TaFe2 (Fd-3m, No. 227), at the lattice parameters of ZrFe2 by PBEsol → net magnetic moment μ 0.95 Bohr magnetons per atom
SrAl2PbO6 (R32) by PBEsol → average volume per atom 10.6 Å³ per atom
GdNi9Ge2 (I41/amd, No. 141) by PBE+U → largest atomic spin magnetic moment 6.890 μB
PNbO4 (Cmmm, No. 65) by r²SCAN (remark: doubtful) → average DOS within approximately ±0.2 eV of the Fermi level 0.039 states/eV per atom
Mo2SSe3, two-dimensional crystal by PBE (remark: doubtful) → IP 5.30 eV
MnFeCo3Ni3 (P4mm) by PET-OMat-S (machine-learned potential) → average volume per atom 11.1 Å³ per atom
Cu3NbSe2S2 (Cmm2) by PBE (remark: doubtful) → electron band mass 1.15 m_0
InGaAsSb (Pmm2, No. 25), under biaxial strain of +1.5% in the (001) plane, other dimensions fixed by PET-OMAD-S (machine-learned potential) (remark: without LO-TO splitting) → highest-frequency Γ mode without LO–TO splitting 210 1/cm
CuMnSb (I-4m2, No. 119), +2% biaxial strain parallel to (001) by rSCAN → average DOS within approximately ±0.4 eV of the Fermi level 0.192 states/eV per atom, largest atomic spin magnetic moment 4.224 μB [measured: unstrained CuMnSb (cubic half-Heusler, F-43m): ordered moment = 3.95 μB (for Mn)]
CdIn (P-6m2, No. 187) by r²SCAN (remark: doubtful) → mean magnitude of the group velocity on the Fermi surface 13.39 10⁵ m/s
WMo2HfTe8 (Pm, No. 6) by PBE+D3(BJ) → calculated bandgap energy 0.00 eV
MnPtNi6 (Fm-3m, No. 225), +2.4% biaxial strain parallel to (111) by PBEsol → average volume per atom 11.7 Å³ per atom
K3TaNb2O9 (P4/mmm, No. 123), shear strain of +3.38% between the [001] and [110] directions by PBEsol → calculated smallest valence-to-conduction band gap at the same k-point 2.013 eV
CdSnP2 (cadmium tin phosphide) (R3m, No. 160) by PET-OMAD-S (machine-learned potential) → average volume per atom 25.2 Å³ per atom
CdMgSSe (P3m1) by PBEsol → elastic stiffness c33 82.84 GPa, elastic stiffness c44 13.81 GPa, VRH Poisson's ratio 0.368, polycrystalline longitudinal sound velocity 4.322 km s⁻¹, vt (polycrystal) 1.972 km s⁻¹, Debye temperature derived from elastic moduli 225.2 K
Li2TaNbO6 (R-3) by PBEsol (remark: without LO-TO splitting) → highest-frequency Γ mode without LO–TO splitting 888 1/cm
WB4 (tungsten tetraboride) (Immm, No. 71) by MACE-MPA-0 (machine-learned potential) → polycrystalline shear modulus in the Voigt-Reuss-Hill approximation 193.1 GPa, Young's modulus E in the Hill approximation 465.4 GPa, max. Γ phonon freq. (computed cell) 819.1 1/cm, VRH Poisson's ratio 0.205, polycrystalline longitudinal sound velocity 7.722 km s⁻¹, vt (polycrystal) 4.705 km s⁻¹
Mg2ClBr3, two-dimensional crystal by PBEsol → calculated bandgap energy 5.17 eV
RuO2 (P42/mnm) by optB88-vdW (remark: without LO-TO splitting) → highest-frequency Γ mode without LO–TO splitting 697 1/cm [measured: highest zone-centre phonon = 716 cm⁻¹ (rutile, single crystal, B2g, highest of Raman-active modes only, Raman scattering)]
paraelectric LN by revPBE → calculated bandgap energy 2.67 eV [measured: LiNbO3 (R3c): band gap = 3.97 eV (optical absorption edge)]
3R-molybdenum(IV) sulfide, -0.5% biaxial strain parallel to (0001) by PBE+D3(BJ) → perpendicular strain ε⊥ along the (0001) normal 0.257 %
Re2SSe3 (P-3m1, No. 164) by PBE+D3(BJ) → formation enthalpy -0.17 eV/atom
CdZnSn4O10 (Amm2), +1% biaxial strain in the (010) plane by r²SCAN → unit-cell parameter a 10.65 Å, lattice constant b 3.900 Å, unit-cell parameter c 10.64 Å, theoretical density 6.110 g/cm3, average nearest-neighbor distance 2.035 Å, minimum first-shell distance around Cd 2.159 Å
Pt3Al (P4/mbm) by LDA → calculated bandgap energy 0.00 eV